Computed values

cubic MnNi7 (space group No. 225)
functional: MACE-MPA-0 (machine-learned potential)
formation enthalpy: -0.05 eV per atom

K2Be2PAs (space group P-6m2)
functional: N12
hole conductivity effective mass (directional harmonic mean): 0.353 mₑ
arithmetic mean of the Voigt and Reuss shear moduli: 35.47 GPa
E_VRH: 84.52 GPa
elastic stiffness constant C11: 137.2 GPa
elastic stiffness constant C12: 30.05 GPa

tetragonal InScB2N4 (space group No. 121)
functional: PET-OMAD-S (machine-learned potential)
remark: without LO-TO splitting
top zone-centre optical mode: 858 cm⁻¹

rhombohedral Pb4CdSe5 (space group No. 166)
functional: DFT-LDA
formation enthalpy: -0.50 eV per atom

monoclinic RbNaI2O6 (space group No. 6)
functional: r2SCAN meta-GGA
formation enthalpy: -0.97 eV per atom

tetragonal Mg2SSe (space group No. 122)
functional: HSE06 hybrid DFT
calculated E_g^dir: 3.987 eV

TiIr2Cu (space group I4/mmm)
functional: DFT (PBEsol)
Debye temperature from elastic constants: 367.0 K

triclinic BeCu2SnSeS3 (space group No. 1), under 10 GPa
functional: HSE06 hybrid DFT
longest center-to-vertex distance in the S coordination polyhedron: 2.374 Å
ΔV/V_0: -10.08 %

tetragonal HfZrSi2O8 (space group No. 82), biaxial ε_∥ = +2.4%, (001) plane
functional: optPBE-vdW
cell volume per atom: 10.3 A^3/atom

Hg2Zn3S2Se3 (space group R3m)
functional: r2SCAN meta-GGA
wavenumber of the lowest-lying optical phonon at the Brillouin zone centre (negative if imaginary): 18.42 cm⁻¹

monoclinic Re3Al2Si4 (space group No. 5)
functional: r2SCAN meta-GGA
density of states N(E) averaged over approximately E_F ± 0.2 eV: 0.279 states/eV per atom

Sc2Ni3Pt (space group R-3m)
functional: WC
remark: doubtful: it includes the strain energy of another functional's geometry
formation enthalpy: -0.70 eV per atom

Cs2ScInTe4 (space group C2)
functional: HSE06 hybrid DFT
calculated E_g^dir: 2.709 eV

monoclinic BiSb3O8 (space group No. 5), +3% biaxial strain in (001), no Poisson relaxation
functional: r2SCAN meta-GGA
remark: doubtful: two programs disagree under PBEsol
longest center-to-vertex distance in the O coordination polyhedron: 2.236 Å

hexagonal HfTiAsP (space group No. 186)
functional: r2SCAN meta-GGA
density: 7.880 g/cc
average distance from each atom to its closest neighbor: 2.531 Å
a-axis length: 3.641 Å
lattice parameter c: 12.19 Å
average nearest-neighbor distance at the 6-coordinate Ti site: 2.557 Å

orthorhombic PbHgS2 (space group No. 26)
functional: HSE06 hybrid DFT
calculated band-gap energy: 1.98 eV

cubic Ru (ruthenium) (space group No. 223)
functional: r²SCAN+rVV10
cell volume per atom: 13.8 A^3/atom
observed: Ru (P63/mmc): volume 13.57 Å³/atom (diffraction)

tetragonal Cs2NaNbSe4 (space group No. 121)
functional: DFT (PBEsol)
average electron effective mass: 0.76 mₑ

triclinic BaSrB2O5 (space group No. 1)
functional: MACE-MPA-0 (machine-learned potential)
arithmetic mean of the Voigt and Reuss shear moduli: 26.30 GPa
E_VRH: 69.57 GPa
ν_H: 0.323
isotropic aggregate V_P: 5.036 km/s
shear sound speed (polycrystalline): 2.577 km/s
Debye temperature from elastic constants: 346.9 K

tetragonal KRbAl2O4 (space group No. 82)
functional: DFT-LDA
hole conductivity effective mass (directional harmonic mean): 1.897 mₑ

rhombohedral K3AuS2 (space group No. 167)
functional: DFT (PBEsol)
static dielectric constant ε_0: 6.8

Ta2Cu2In (space group I4/mmm)
functional: BEEF-vdW
cell volume per atom: 17.4 A^3/atom

orthorhombic Ga4PAsSb2 (space group No. 25)
functional: SevenNet-l3i5 (machine-learned potential)
cell volume per atom: 25.5 A^3/atom

orthorhombic Ir3Cu (space group No. 47)
functional: HSE06 hybrid DFT
cell volume per atom: 13.5 A^3/atom